Calculated properties

- TaWMo2N4 (space group Pmm2): r2SCAN+D3(BJ)-ATM density of states within about 0.2 eV of the Fermi energy 0.462 states/eV per atom
- TaNiSi (space group F-43m), ε_biax = +2% in the (001) plane: DFT-LDA density of states within about 0.2 eV of the Fermi energy 0.744 states/eV per atom, ⟨vF⟩ 3.782 10⁵ m/s, strain energy Es 10.94 meV atom⁻¹, mean in-plane stress (negative in compression) 6.007 GPa
- ordered In0.2Ga0.8P (space group R3m): PET-OMat-S (machine-learned potential) Voigt–Reuss–Hill shear modulus 43.56 GPa, aggregate Young's modulus Y (VRH) 108.6 GPa, c11 134.4 GPa, c12 41.96 GPa, c13 34.50 GPa, c33 151.7 GPa
- MgRuO4 (space group Pnc2), (001) in-plane biaxial strain of +1.6%, no out-of-plane cell relaxation: r²SCAN density of states within about 0.4 eV of the Fermi energy 0.644 states/eV per atom, strain energy Es 5.617 meV atom⁻¹, mean in-plane stress (negative in compression) 5.153 GPa
- α-WP2: r²SCAN cell volume per atom 15 Å³/atom [experiment: volume = 14.60 Å³/atom (diffraction)]
- VRuIr6 (space group P4/mmm): r²SCAN electrical resistivity at 300 K 14 uOhm cm
- Ba2CaNbO6 (space group C2/m), -3% [100] uniaxial strain: HISS cell volume per atom 15 Å³/atom
- Li4NCl (space group R-3m), ε_biax = -1% in the (0001) plane: rev-vdW-DF2 (remark: doubtful) harmonic mean of the directional hole effective masses 0.981 m0
- Sc4NS3 (space group Cmmm), using the Sc4BS3 cell parameters: HSE density of states within about 0.2 eV of the Fermi energy 0.327 states/eV per atom
- AgPbAlTe3 (space group Cm): GGA-PBEsol (remark: doubtful) harmonic mean of the directional hole effective masses 0.701 m0
- Ta4NbW (space group Amm2): PET-OMAD-S (machine-learned potential) cell volume per atom 17 Å³/atom
- L12 Pt3Ag: LAK ⟨vF⟩ 4.078 10⁵ m/s
- Sn2O3 (space group P21/c), ε_biax = -0.75% in the (001) plane: r²SCAN εs 17
- VTaSi (space group P4/nmm), on the lattice of HfTaSi: PBEsol+DMFT long-time d-shell moment in the paramagnet (maximum over sites) 1.278 μB, highest instantaneous on-site magnetic moment of the d electrons 2.325 μB, quasiparticle mass enhancement 1/Z 2.062
- ZnRuGa (space group Pmmm), using the MgRuGa cell parameters: PBEsol+DMFT long-time d-shell moment in the paramagnet (maximum over sites) 0.154 μB, highest instantaneous on-site magnetic moment of the d electrons 1.418 μB, quasiparticle mass enhancement 1/Z 1.229
- Ca3MoO6 (space group R3): HSE computed band gap 4.1 eV
- TaPd (space group P4/nmm), +1.6% uniaxial strain along [100]: EAM (force field) strain energy Es 0.760 meV atom⁻¹, stress along the uniaxial loading direction (positive for tension) 0.925 GPa
- V2Mo3 (space group R-3m): HSE formation energy -0.1 eV per atom
- ZrZnAl2 (space group P4/mmm): PET-MAD-S 1.6 (machine-learned potential) formation energy -0.5 eV per atom
- HgCu4 (space group I4/m), +2% [110] uniaxial strain: SG4 density of states within about 0.2 eV of the Fermi energy 0.287 states/eV per atom, strain energy Es 1.188 meV atom⁻¹, stress along the uniaxial loading direction (positive for tension) 1.538 GPa
- BiAsO4 (space group I41/a): HSE computed band gap 4.2 eV
- ZnSiPBi (space group I212121): PET-OMat-S+D3(BJ) (machine-learned potential) (remark: without LO-TO splitting) maximum zone-center phonon frequency (no LO-TO splitting) 413 1/cm
- Ca2La2Ir (space group P4/mmm): vdW-DF-C09 cell volume per atom 35 Å³/atom
- CsGeSbI6 (space group P312), using the TlGeSbI6 cell parameters: TASK computed Eg (direct) 2.935 eV